Simulation summary

[PET-OMat-S+D3(BJ) (machine-learned potential)] GaAlAsSb in R3m, on the lattice of GaAlPSb (remark: without LO-TO splitting): top optical phonon = 361 cm-1
[SevenNet-0+D3(BJ) (machine-learned potential)] 1T-SnSe2, +3% (0001) biaxial strain (remark: without LO-TO splitting): top optical phonon = 184 cm-1
[MACE-MPA-0 (machine-learned potential)] SnAl2HfO6 in R3 (remark: without LO-TO splitting): top optical phonon = 696 cm-1
[PBEsol] Ga2AlN3 in Immm, -3% uniaxial strain parallel to [100] (remark: without LO-TO splitting): top optical phonon = 635 cm-1
[PET-OMAD-S (machine-learned potential)] TiMoN2 in P-6m2, using the ZrMoN2 cell parameters (remark: without LO-TO splitting): top optical phonon = 503 cm-1
[LDA] InBr in Cmcm, +2% uniaxial strain parallel to [100] (remark: without LO-TO splitting): top optical phonon = 112 cm-1
[MACE-MPA-0 (machine-learned potential)] MoNb2N3 in Immm (remark: without LO-TO splitting): top optical phonon = 563 cm-1
[PBEsol] Ga2AlAs3 in Imm2 (remark: without LO-TO splitting): top optical phonon = 356 cm-1
[PBEsol] Os in P63/mmc, ε_biax = +2.25% in the (0001) plane, all other strains zero (remark: without LO-TO splitting): top optical phonon = 208 cm-1
[LDA] CuAl4 in Ccce (remark: without LO-TO splitting): top optical phonon = 344 cm-1
[r²SCAN] cubic BAs in F-43m (remark: without LO-TO splitting): top optical phonon = 697 cm-1; vs observed: highest zone-centre phonon 698 cm⁻¹ (zinc blende, single crystal, 294 K, Raman spectroscopy)
[PBEsol] ZnGeN2 in R-3m (remark: without LO-TO splitting): top optical phonon = 626 cm-1; vs observed: ZnGeN2 (Pna21): highest zone-centre phonon 785.9 cm⁻¹ (single crystal, polarized micro-Raman)